DFT results

[DFT (LDA)] hexagonal lanthanum oxysulfide, -3% uniaxial strain along [1-100]: ΔE vs. the undeformed cell = 7.189 meV/atom, uniaxial normal stress (compression negative) = -3.940 GPa
[MS0] ScAgCd₂ (space group #225): V/N = 19.5 Å3/atom
[r2SCAN+SOC] FeAl (space group Pm-3m), -0.8% biaxial strain in the (111) plane: N(E) within ~0.2 eV of E_F = 1.033 states/eV per atom, highest spin moment of any atom = 0.865 μB, maximum magnitude of the site-projected orbital moment = 0.043 μB [experiment: unstrained FeAl (Pm-3m): ordered moment 0 μB (for Fe)]
[DFT-HSE06] cadmium sulfide (space group #160), +3% uniaxial strain along [1-100], other dimensions held: average nearest-neighbor distance = 2.574 Å, shortest S–neighbor distance in the first coordination shell = 2.573 Å, largest S–ligand distance in the first coordination shell = 2.585 Å
[LAK] tetragonal bismuth oxybromide, -4.5% biaxial strain in the (001) plane: electron effective mass = 0.38 mₑ
[r2SCAN+rVV10] germanium selenide (space group #51): V/N = 28.9 Å3/atom [experiment: GeSe (Pnma): volume 22.91 Å³/atom (diffraction)]
[CHGNet 0.3.0 (machine-learned potential)] ZrGa2-type TiAl₂: V/N = 16.0 Å3/atom [experiment: volume 16.09 Å³/atom (diffraction)]
[DFT-PBEsol] Hf₃FeNi₂ (space group #123): N(E) within ~0.2 eV of E_F = 0.809 states/eV per atom